1. Sr4HgCdSn2 in R-3m: r2SCAN volume 33 Å³/atom
2. Sr₄O₃ in R3̄m, No. 166: r2SCAN+rVV10 volume 21 Å³/atom
3. Sr₃Ta₆Si₄O₂₆ in P6̄2m, No. 189: r2SCANh volume 13 Å³/atom; vs measured: volume = 13.47 Å³/atom (diffraction)
4. NiGeTe in Pbca, No. 61: r2SCAN volume 19 Å³/atom
5. BaNb₂O₆ (barium metaniobate) in Pbam, No. 55: HSE06 volume 14 Å³/atom; vs measured: BaNb2O6 (P21/c): volume = 13.86 Å³/atom (diffraction)
6. TiNbB4 in P6/mmm: r2SCAN volume 9 Å³/atom
7. Cs₃InSb₂ in C2/m, No. 12: r2SCAN volume 52 Å³/atom
8. α-stannous selenide: r2SCAN volume 28 Å³/atom; vs measured: SnSe (Fm-3m): volume = 27.27 Å³/atom (diffraction)
9. Li₂InGa₂Ge₂As in P3m1, No. 156: r2SCAN+rVV10 volume 20 Å³/atom
10. LiAgAl₂S₄ in I4̄, No. 82: r2SCAN volume 21 Å³/atom
11. Zr2Nb3Co4CuSn5 in I-4m2: r2SCAN volume 18 Å³/atom
12. GeWO₄ in Cmmm, No. 65: r2SCANh volume 10 Å³/atom
13. SrBiFeTiO₆ in R3, No. 146: r2SCAN+U volume 12 Å³/atom
14. NiTe₂O₅ in Pnma, No. 62: r2SCAN+U volume 14 Å³/atom; vs measured: volume = 14.20 Å³/atom (diffraction)
15. TlBaNbO₄ in P2₁2₁2₁, No. 19: r2SCAN volume 19 Å³/atom
16. Al₈Ti₃N₁₂ in P31m, No. 157: r2SCAN volume 11 Å³/atom
17. CaBeO₂ in P3₁21, No. 152: r2SCAN volume 10 Å³/atom
18. Zr₄N₃ in I4/mmm, No. 139: r2SCAN volume 14 Å³/atom
19. Be₂GeO₄ in Pnma, No. 62: r2SCAN volume 9 Å³/atom
20. LaIrO₃ in Cmcm, No. 63: r2SCAN volume 13 Å³/atom
21. CsMgH3 in P63/mmc: r2SCANh volume 18 Å³/atom
22. VN in P63/mmc: r2SCAN volume 8 Å³/atom; vs measured: VN (Fm-3m): volume = 8.82 Å³/atom (293 K, diffraction)
23. HgSn₄ in P6/mmm, No. 191: r2SCAN volume 27 Å³/atom
24. Bi2S3 in P-3m1: r2SCAN+rVV10 volume 27 Å³/atom; vs measured: Bi2S3 (Pnma): volume = 25.36 Å³/atom (diffraction)